Simulation summary

Ir-Co-Ni compound IrCo₂Ni (P4/mmm, no. 123), at 4 GPa by WC → DOS within ~0.2 eV of EF 1.518 states/eV per atom, average electron speed at the Fermi level 2.612 10⁵ m/s, spin polarization ratio near the Fermi energy -32.35 %, max. atomic spin moment ms 1.492 Bohr magnetons
zirconium oxide (ZrO₂) (P4₂/nmc, no. 137) by PBEsol+SOC (remark: without LO-TO splitting) → highest phonon wavenumber at q = 0 (without LO–TO splitting) 640 1/cm; vs expt.: highest zone-centre phonon 648 cm⁻¹ (tetragonal, powder, Raman spectroscopy)
ZrTiSi2 (P21/m) by PBE → heat of formation -0.83 eV atom⁻¹
copper monoxide (CuO) (P6₃mc, no. 186) by HSEsol → calculated band gap Eg 0.00 eV
WMoTe4 (P-6m2), +3% biaxial strain in the (0001) plane, other dimensions held by rev-vdW-DF2 → calculated band gap Eg 0.51 eV
C₃Ge₂Si₃Sn₂ (P3m1, no. 156) by RPBE → calculated band gap Eg 0.00 eV
ZrTaVSi6 (P2), +1.5% uniaxial strain along [010], other dimensions held by PBE → calculated band gap Eg 0.00 eV
B2 ZrRu (Pm-3m) by PBEsol → V/N 16.9 A^3/atom; vs expt.: volume 17.16 Å³/atom (diffraction)